First-principles data

* rhombohedral Li2NbBiO6 in No. 148: DFT-PBEsol bulk modulus 128 GPa
* orthorhombic Ag4Cu4ZnCd3 in No. 25: PET-OMAD-S (machine-learned potential) formation energy 0.08 eV/atom
* NiAs-type CrSb in P63/mmc, (11-20) surface, 4.0 Å film: DFT-PBE surface energy 0.74 J/m2
* trigonal CdZnS2 in No. 156, Se_S (next to 1 Cd and 3 Zn), on 1 of 18 sublattice sites: HSE06@PBE calculated widest gap near the Fermi level 2.432 eV, calculated gap between filled and empty levels 2.432 eV
* orthorhombic Al3N2P in No. 44: DFT-PBE (remark: without LO-TO splitting) highest zone-center phonon frequency 636 cm-1
* rhombohedral perovskite KNbO3: HSE06@PBE calculated widest gap near the Fermi level 4.145 eV, calculated gap between filled and empty levels 4.145 eV
* Ga2PSb in C2: DFT-PBE bulk modulus 56 GPa
* MnAsS3, sheet: DFT-PBEsol (remark: not the ground state) density of states within about 0.4 eV of the Fermi level 0.529 states/eV per atom, spin polarisation near the Fermi level -72.96 %, largest spin moment on one atom 2.119 μB
* hexagonal WMoS2Se2 in No. 187: HSEsol calculated widest gap near the Fermi level 0.907 eV, calculated gap between filled and empty levels 0.907 eV; vs measured: WMoS2Se2 (alloy, P63/mmc): optical gap 1.74 eV (nanostructure, UV-Vis absorbance)
* tetragonal Ga2Ta3(100) slab in No. 127, 13.7 Å thick film: optB88-vdW (remark: doubtful: it includes the strain energy of another functional's geometry) surface energy 2.75 J/m2
* LuSc2N3 in P-3m1, (10-10) surface, 11.2 Å film: DFT-PBE work function 3.64 eV
* orthorhombic Na4CrSO8 in No. 38: LDA+U hole mass (harmonic mean over directions) 3.253 m_e, energy of mixing from Na2CrO4 and Na2SO4 in the Cmcm structure 2.478 meV/atom
* tetragonal BaCa2PAs in No. 99, Te_P, on 1 of 6 sublattice sites: DFT-PBE calculated widest gap near the Fermi level 1.625 eV, calculated gap between filled and empty levels 0.000 eV
* tetragonal MgZn2HgTe4 in No. 121: DFT-PBEsol formation energy -0.43 eV/atom
* AlN, Li_i[0], Al-rich environment, 36 atoms per supercell: MACE-MPA-0 (machine-learned potential) formation energy 1.54 eV
* monoclinic HfZrN2(010) slab in No. 12, 4.8 Å thick film: DFT-r2SCAN (remark: doubtful: it includes the strain energy of another functional's geometry) surface energy 2.61 J/m2
* trigonal NbWSe2Te2 in No. 156, Cl_Te (site 1 of 4), on 1 of 12 sublattice sites: PBE+D3(BJ) substitution energy -0.03 eV
* orthorhombic GaAl5Sb6 in No. 25: DFT-r2SCAN formation energy -0.25 eV/atom
* orthorhombic NbMoSe4 in No. 51, 2D form, 1-layer: DFT (LDA) (remark: doubtful: it includes the strain energy of another functional's geometry) formation energy -0.71 eV/atom
* triclinic Si4Ge3Sn in No. 1, v_Ge[0] (next to 2 Ge and 2 Si), 32 atoms per supercell: DFT-PBE (remark: doubtful: a label or description may not fit the structure that was computed) mean outward shift of the defect site's first shell of neighbours -0.639 Å, largest shift of a host atom 2.224 Å
* monoclinic InSc2AlO6 in No. 8: DFT-PBE (remark: doubtful) hole mass (harmonic mean over directions) 3.930 m_e
* orthorhombic Mg2ZnO3 in No. 71, N_O (site 1 of 2), on 1 of 15 sublattice sites: DFT-PBEsol lattice constant a 2.994 Å, lattice constant b 4.248 Å, lattice constant c 8.979 Å, mean distance from the doped site to its 6 nearest neighbours 2.113 Å, change in volume per atom 0.486 %
* orthorhombic Bi2Se3 in Pnma: vdW-DF2 calculated band gap 0.97 eV; vs measured: Bi2Se3 (tetradymite, R-3m): band gap 0.27 eV (298 K)
* NbSiAs in P4/nmm, (100) surface, 8.7 Å film: DFT-PBEsol work function 4.60 eV